DFT results

When TaWRu (Amm2) is calculated with MACE-MPA-0 (machine-learned potential), the Hill shear modulus is 77.51 GPa, the Young's modulus E in the Hill approximation is 211.9 GPa, the νH is 0.367, the longitudinal acoustic velocity (polycrystalline average) is 4.785 km s⁻¹, the S-wave velocity of the polycrystalline material is 2.192 km s⁻¹ and the elastic Debye temperature θD is 291.9 K. We ran GW (G₀W₀@PBEsol) on K2PtC2 (P-3m1) and found that its calculated band gap Eg is 1.3 eV. When InGa2N3 (Cm) (+2% isotropic strain within the (100) plane) is calculated with DFT (PBE), the unit-cell parameter a is 12.13 Å, the lattice parameter b is 3.395 Å, the c lattice constant is 8.145 Å, the density is 6.099 g/cm3, the ⟨dNN⟩ is 2.015 Å and the minimum first-shell coordination distance d_min of N is 1.970 Å. When MoTaW2 (P4/mmm) is calculated with EAM (force field), the V/N is 16 Å3/atom. We ran DFT (PBEsol) on L12 Pt3Mn (Pm-3m) (spin-paired calculation) and found that its V/N is 14 Å3/atom. In experiments on Pt3Mn (Pm-3m), the volume is 14.80 Å³/atom (diffraction). When Ag2I3 (R-3c) (pressure: 4.5 GPa) is calculated with DFT (r2SCAN), the V/N is 29 Å3/atom. When cubic Laves phase MgCu2 (pressure: 5 GPa) is calculated with DFT (PBEsol), the lowest zone-center optical phonon frequency (negative if imaginary) is 112.5 1/cm. When Ta2MoZn (Fm-3m) is calculated with DFT (PBEsol) (remark: doubtful), the density of states at the Fermi energy is 0.184 states/eV per atom and the Fermi velocity averaged over the Fermi surface is 2.644 10⁵ m/s. We ran DFT (PBEsol) on In (I4/mmm) and found that its density of states within about 0.2 eV of the Fermi energy is 0.472 states/eV per atom, its Fermi velocity averaged over the Fermi surface is 14.82 10⁵ m/s, its elastic stiffness c11 is 41.92 GPa, its elastic stiffness c12 is 47.68 GPa, its elastic stiffness c13 is 42.46 GPa and its elastic stiffness c33 is 44.64 GPa. Experimentally, it has a C11 of 44.5 GPa (single crystal, 293 K), a C12 of 40.06 GPa (bct, single crystal, 300 K), a C13 of 41.5 GPa (tetragonal, single crystal) and a C33 of 45.15 GPa (tetragonal, single crystal, 300 K, adiabatic). We ran vdW-DF2 on VAsO5 (P-1) and found that its V/N is 16 Å3/atom. In the lab, VAsO5 (P21/c) shows a volume of 11.92 Å³/atom (298 K, diffraction). When CoAuIn5Sn (P4mm) (pressure: 1.5 GPa) is calculated with DFT (r2SCAN), the magnetization M is 0.1 μB/atom. We ran PET-OMat-S (machine-learned potential) on coloradoite (mercuric telluride) and found that its V/N is 37 Å3/atom. Measurements on it find a volume of 33.50 Å³/atom (diffraction). When Ga2AlP3 (I-4m2) (-0.5% axial strain in the [100] direction) is calculated with MACE-MPA-0 (machine-learned potential), the V/N is 21 Å3/atom. We ran SevenNet-l3i5 (machine-learned potential) on Fe3Li3Se4 (Cm) (-4.5% (001) biaxial strain, out-of-plane dimension fixed) (remark: doubtful: it relaxed to a cell whose proportions differ from the given one's by over 8%) and found that its strain energy per atom is 26.65 meV/atom and its mean biaxial stress (tension positive) is -5.102 GPa. We ran rev-vdW-DF2 on Zr2S3Se (P3m1) and found that its formation enthalpy is -1.6 eV/atom. When MgH4ZnO4 (P2/m) is calculated with HSE06@PBE, the calculated direct band gap is 5.195 eV.